First-principles data

Formula; Symmetry; Functional; f-ion oxidation state (Hubbard-I); Valence-band-to-f charge-transfer energy in the Hubbard-I approximation [eV]
Sm6Ge2RuS14; P3; the Hubbard-I limit (on PBEsol, with multiplets scaled to measurement); 3; 2.1
Ce₂Mo₃O₁₂; C2/c; the Hubbard-I limit (on PBEsol, with multiplets scaled to measurement); 3; 7.1
DyAlO3; Pnma; the Hubbard-I limit (on PBEsol, with multiplets scaled to measurement); 3; 5.7
U(HPO3)2; P-3m1; the Hubbard-I limit (on PBEsol, with multiplets scaled as the lanthanides' are); 4; 3.4